Calculated properties

[r2SCAN] tetragonal titanium oxide (Ti4O5) in I4/m, no. 87: atomic volume = 10.0 Å3/atom
[SOGGA11] rhombohedral In2Ga2N3Sb in R3m, no. 160, under 8 GPa pressure: density of states within about 0.2 eV of the Fermi energy = 0.165 states/eV per atom
[AM05] trigonal BeCd5Se2Te4 in P3m1, no. 156: calculated E_g (direct) = 0.275 eV
[r2SCAN] Pt5GaP in P4/mmm, -3% uniaxial strain along [110]: density of states within about 0.2 eV of the Fermi energy = 0.178 states/eV per atom, energy difference ΔE with respect to the unstrained lattice = 15.53 meV/atom, uniaxial tensile stress (negative in compression) = -11.45 GPa
[PET-MAD-S 1.6 (machine-learned potential)] triclinic TlGaCl3F3 in P1, no. 1: enthalpy of formation = -1.70 eV atom⁻¹
[TPSS] cubic Sr-Mg-In compound SrMgIn2 in Fm-3m, no. 225: calculated band gap = 0.00 eV
[r2SCAN] orthorhombic Rb-Li-Bi compound Rb2LiBi in Cmcm, no. 63, +1% equibiaxial strain in (001): atomic volume = 42.1 Å3/atom
[PET-OMat-S (machine-learned potential)] ilmenite-type CaSnO3: atomic volume = 13.9 Å3/atom; vs observed: volume = 13.29 Å³/atom (diffraction)
[r²SCAN+rVV10] trigonal sodium silver platinum hydride (NaAgPtH6) in P312, no. 149: calculated E_g (direct) = 2.957 eV
[HSE06] rhombohedral W-Ni-Al compound W2NiAl3 in R-3m, no. 166, -3% uniaxial strain parallel to [0001]: calculated band gap = 0.00 eV
[r2SCAN] orthorhombic Ta3Mn3Ir3Al2Tl in Imm2, no. 44, -0.75% equibiaxial strain in (001): cell parameter a = 4.319 Å, b-axis length = 12.96 Å, lattice parameter c = 6.231 Å, volumetric mass density = 14.69 g/cm³, average nearest-neighbor distance = 2.603 Å, shortest Al–neighbor distance in the first coordination shell = 2.606 Å
[r²SCAN+D3(BJ)] trigonal Ti3Se2Te4 in P-3m1, no. 164: density of states within about 0.2 eV of the Fermi energy = 0.406 states/eV per atom, arithmetic mean of the Voigt and Reuss shear moduli = 22.89 GPa, modulus of elasticity (Hill average) = 55.95 GPa, elastic tensor component C11 = 94.98 GPa, elastic tensor component C12 = 22.16 GPa, elastic tensor component C13 = 15.34 GPa
[r2SCAN] trigonal ruthenium cobalt lead oxide (RuCoPbO6) in P312, no. 149, under 4 GPa pressure: cell parameter a = 4.973 Å, lattice parameter c = 4.607 Å, volumetric mass density = 7.795 g/cm³, average nearest-neighbor distance = 1.914 Å, shortest Co–neighbor distance in the first coordination shell = 1.870 Å, longest center-to-vertex distance in the Co coordination polyhedron = 1.870 Å
[RPA@r²SCAN] hexagonal Ti4AlC2S in P-6m2, no. 187: enthalpy of formation = -1.06 eV atom⁻¹
[RS-DDH] Pb3CdSnS5 in R3m, +1% uniaxial strain along [0001]: calculated E_g (direct) = 0.684 eV
[r²SCAN+rVV10] epsilon-MoO3, -1.5% uniaxial strain parallel to [001]: calculated band gap = 2.38 eV; vs observed: unstrained MoO3 (Pnma): band gap = 2.9 eV (direct)
[SCAN+rVV10] tetragonal La-Au-Al compound LaAuAl5 in P4/mmm, no. 123: density of states within about 0.2 eV of the Fermi energy = 0.275 states/eV per atom
[r²SCAN+SOC] Ca2Al2In in Immm, on the lattice of Ca2Zn2In: density of states within about 0.2 eV of the Fermi energy = 0.578 states/eV per atom
[r2SCAN] orthorhombic scandium cobalt nickel boride (Sc2Co5NiB4) in Cmmm, no. 65: volumetric mass density = 6.692 g/cm³, average nearest-neighbor distance = 2.156 Å, cell parameter a = 4.884 Å, b-axis length = 8.387 Å, lattice parameter c = 5.893 Å, mean separation ⟨d⟩ between cobalt and its 4 closest neighbors = 2.032 Å
[HSE06] Ba2NiPt2 in P-3m1: elastic tensor component C33 = 28.68 GPa, elastic tensor component C44 = 1.96 GPa, highest Gamma-point phonon wavenumber of the calculated cell = 213.4 cm^-1, E_mix (ref. Ba2Ni3 and Ba2Pt3, both P-3m1) = -42.37 meV/atom, Hill-averaged Poisson ratio = 0.300
[revPBE0] orthorhombic Hg4MgZnSe4Te2 in C222, no. 21: E_mix (ref. Hg2ZnSe2Te and Hg2MgSe2Te, both I-4m2) = -0.905 meV/atom
[r2SCAN] monoclinic radium yttrium bismuth oxide (Ra2YBiO6) in C2/m, no. 12 (remark: doubtful): atomic volume = 16.4 Å3/atom
[HSEsol] CaNb2O6 in C2/m, +1% biaxial strain in the (001) plane, other dimensions held: calculated band gap = 5.29 eV
[LDA] Pd4GeSi in P4/mmm: calculated band gap = 0.00 eV
[HSE06] tetragonal Ca-Ti-Ga compound CaTiGa in P4/nmm, no. 129 (remark: without LO-TO splitting): ω_max(Γ) = 257 cm^-1
[LDA] hexagonal Mo-Rh-Ni compound MoRhNi in P6_3/mmc, no. 194, constrained to the TaRhNi lattice: total magnetic moment per atom = 0.00 μB per atom
[SevenNet-l3i5 (machine-learned potential)] monoclinic rhodium indium oxide (RhInO4) in P2_1/c, no. 14: arithmetic mean of the Voigt and Reuss shear moduli = 50.84 GPa, modulus of elasticity (Hill average) = 131.8 GPa, Hill-averaged Poisson ratio = 0.296, longitudinal wave velocity of the polycrystalline aggregate = 5.173 km/s, transverse acoustic velocity v_T in polycrystalline form = 2.784 km/s, Debye temperature from elastic wave velocities = 405.5 K
[r2SCAN] trigonal lead mercury beryllium telluride (PbHgBe2Te4) in P3m1, no. 156: density of states within about 0.2 eV of the Fermi energy = 0.226 states/eV per atom
[DD-r²SCANH+SOC] tetragonal cesium thallium bromide (Cs4TlBr5) in I4, no. 79: calculated E_g (direct) = 6.071 eV
[r2SCAN] orthorhombic ordered Ba0.25Ca0.75Se in Cmmm, no. 65, constrained to the BaCa3S4 lattice: ε_s = 10.5
[PET-OMat-S (machine-learned potential)] hexagonal Pd-Ni compound PdNi5 in P-6m2, no. 187: lowest optical phonon frequency at Γ (imaginary shown as negative) = 56.16 cm^-1
[BLYP] tetragonal Ti-Pt-Pd-Zn compound TiPtPdZn in I-4m2, no. 119: enthalpy of formation = -0.70 eV atom⁻¹